DFT results

crystal; symmetry; case; measured; functional; remark; result
NbCo2Fe3O8; C2; -; -; DFT-r2SCAN; -; maximum local spin moment 3.940 Bohr magnetons
CoCdF4; Cmmm; using the MgCoF4 cell parameters; -; PBEsol+U; -; maximum local spin moment 2.755 Bohr magnetons
AgSbCrO4; Imma; -; -; DFT-r2SCAN; -; maximum local spin moment 3.630 Bohr magnetons
schafarzikite-type CoSb2O4; -; -; ordered moment 3.73 μB (for Co, neutron powder diffraction); DFT-PBE; -; maximum local spin moment 2.566 Bohr magnetons
Na2FeGe2O6; Fdd2; -; -; DFT-r2SCAN; -; maximum local spin moment 3.580 Bohr magnetons
NiPS3; C2/m; -; ordered moment 1.05 μB (monoclinic layered honeycomb, for Ni, quoted from earlier experiment); vdW-DF-cx; -; maximum local spin moment 1.005 Bohr magnetons
Na4CuCrF8; P4/mmm; -; -; DFT-r2SCAN; -; maximum local spin moment 3.550 Bohr magnetons
α-VNaO2; -; biaxial ε∥ = +1.5%, (001) plane; unstrained VNaO2 (C2/m): ordered moment 0.98 μB (powder, for V); DFT-PBEsol; not the ground state; "maximum local spin moment 1.807 Bohr magnetons; total energy per atom referenced to zero strain 3.900 meV/atom; ⟨σ∥⟩ (tension positive) 3.878 GPa"
YbMn2Sb2; P-3m1; -3% biaxial strain in the (0001) plane; unstrained YbMn2Sb2 (trigonal CaAl2Si2-type, P-3m1): ordered moment 3.6 μB (for Mn, neutron diffraction); WC; -; maximum local spin moment 3.455 Bohr magnetons
alpha-Cr2O3; -; biaxial ε∥ = -1%, (10-10) plane; unstrained Cr2O3 (R-3c): ordered moment 2.8 μB (for Cr, 4.2 K); DFT-PBEsol; -; "maximum local spin moment 2.511 Bohr magnetons; total energy per atom referenced to zero strain 2.020 meV/atom; ⟨σ∥⟩ (tension positive) -3.208 GPa"
Mn5FeSn2; Amm2; at 15 GPa; -; rVV10; -; maximum local spin moment 1.549 Bohr magnetons
maricite MnNaPO4; Pnma; biaxial ε∥ = -1.5%, (100) plane; -; DFT-r2SCAN; not the ground state; "maximum local spin moment 4.205 Bohr magnetons; total energy per atom referenced to zero strain 2.380 meV/atom; ⟨σ∥⟩ (tension positive) -2.171 GPa"
PtNi2TeO6; R3; -2.4% uniaxial strain along [11-20]; -; DFT-PBE; -; "maximum local spin moment 1.544 Bohr magnetons; total energy per atom referenced to zero strain 2.517 meV/atom; tension-positive uniaxial stress -2.776 GPa"
Fe3Rb4O6; C2/m; -; -; PBE+U; -; maximum local spin moment 3.460 Bohr magnetons
CoCu2Sr2O5; C2; -; -; DFT-r2SCAN; -; maximum local spin moment 2.150 Bohr magnetons
MnTiBa2O6; Fm-3m; -; -; PBE+U; not the ground state; maximum local spin moment 2.837 Bohr magnetons